Simulation summary

With MS2, we obtain for trigonal Ba1 Cd2 P2 (P-3m1, #164) (in the unit cell of BaCd₂As₂) a calculated energy gap of 0.7 eV. In the lab, unstrained Ba1 Cd2 P2 (P-3m1) shows a band gap of 1.46 eV (powder, photoluminescence).
With GGA-PBE, we obtain for rhombohedral As2 Pt1 Zn1 (R3m, #160) a D(E) averaged from about 0.2 eV below to about 0.2 eV above E_F of 0.533 states/eV per atom and a mean magnitude of the group velocity on the Fermi surface of 5.667 10⁵ m/s.